Simulation summary

[r2SCAN] BaCuFeS₃ (barium copper iron sulfide) (space group C222₁, no. 20): average volume per atom = 22 Å^3/atom
[r2SCAN] BaCu₂Se₂ (barium copper selenide) (space group I4/mmm, no. 139), non-spin-polarized: average volume per atom = 22 Å^3/atom [experiment: BaCu2Se2 (I4/mmm): volume 21.52 Å³/atom (diffraction)]
[r2SCAN] Sc-Rh-In compound Sc₂Rh₂In (space group P4/mbm, no. 127): average volume per atom = 18 Å^3/atom
[rev-vdW-DF2] K₂LiGaAs₂ (potassium lithium gallium arsenide) (space group Ibam, no. 72): average volume per atom = 25 Å^3/atom [experiment: K2LiGaAs2 (Cmce): volume 24.63 Å³/atom (diffraction)]